DFT results

Within SevenNet-0 (machine-learned potential), trigonal GeTiO$_{4}$ in P$\bar{3}$m1 (ordered P$\bar{3}$m1 structure with 62% unlike-atom pairs) is found to have a formation energy of -2.3 eV per atom.
Within GFN1-xTB (tight binding), Cu (copper) is found to have a volume of 14 Å³ per atom. Experiment gives Cu (Fm-3m) a volume of 11.60 Å³/atom (diffraction).
Within HSE06@PBE, rhombohedral InAlO$_{3}$ in R3 is found to have a calculated band gap of 4.0 eV.
Within PBEsol, tetragonal Pb$_{2}$SnZrO$_{6}$ in P4/mmm (remark: doubtful) is found to have a hole mass (harmonic mean over directions) of 1.614 m_e.
A two-dimensional crystal of HfSnS$_{2}$Se$_{2}$ was studied in HSE06 (remark: doubtful), where its ionization potential equals 6.7 eV.
Within PBE, orthorhombic ordered Hf$_{0.75}$Zr$_{0.25}$S$_{2}$ in Pmm2 (remark: doubtful: it includes the strain energy of another functional's geometry) is found to have a formation energy of -1.4 eV per atom.
A sheet of Hf2TiSnS8 (+3.2% biaxial strain in its plane) was studied in r2SCAN, where its electron affinity equals 5.8 eV.
Within GLLB-SC, a two-dimensional crystal of GeS (germanium monosulfide) (fixed GeSe cell) is found to have a calculated band gap of 3.0 eV.
tetragonal ordered Mg$_{0.5}$Hg$_{0.5}$S in P4/mmm was studied in PBE, where its elastic constant C13 equals 56.82 GPa, its elastic constant C33 equals 98.44 GPa and its elastic constant C44 equals 30.45 GPa.
cubic potassium niobium oxide (+2.25% biaxial strain parallel to (001)) was studied in PBEsol, where its energy relative to the unstrained cell equals 17.29 meV/atom and its mean in-plane stress, positive in tension equals 9.231 GPa.
trigonal Ir$_{2}$AlSi$_{2}$ in P$\bar{3}$m1 was studied in MACE-MPA-0 (machine-learned potential), where its lowest optical phonon at the zone centre (negative if imaginary) equals 106.8 cm⁻¹.
Within PBEsol, MgZnTe2 in P3m1 is found to have a volume of 31 Å³ per atom.